{"formula": "Pb2Lu5Ta17O54", "sg": "P1, No. 1", "xc": "r2SCANh", "volume per atom [Å³ per atom]": 12.2}
{"formula": "Co3NiSi4", "sg": "Pm, No. 6", "xc": "r2SCAN", "compression modulus [GPa]": 195}
{"formula": "CsBa2W2ReO12", "sg": "P2/c, No. 13", "xc": "r2SCAN", "magnetic moment per atom [μB/atom]": 0.00}
{"formula": "Mg4Al6OS12", "sg": "I-43m, No. 217", "xc": "r2SCAN", "compression modulus [GPa]": 59}
{"formula": "BaSb2Te4", "sg": "Pnma, No. 62", "case": "v_Sb (q = 0)", "xc": "r2SCAN+rVV10", "net moment change per monovacancy (ΔM_vac) [Bohr magnetons]": 0.00}
{"formula": "CsScZr2SbTe", "sg": "P4mm, No. 99", "xc": "r2SCAN", "compression modulus [GPa]": 49}
{"formula": "ZrVGe", "sg": "I4/mmm", "case": "(001) surface", "xc": "r2SCAN", "workfunction [eV]": 2.95}
{"formula": "LaSi (lanthanum monosilicide)", "sg": "Cmcm, No. 63", "xc": "r2SCAN", "volume per atom [Å³ per atom]": 25.9, "observed": "LaSi (Pnma): volume = 25.16 Å³/atom (diffraction)"}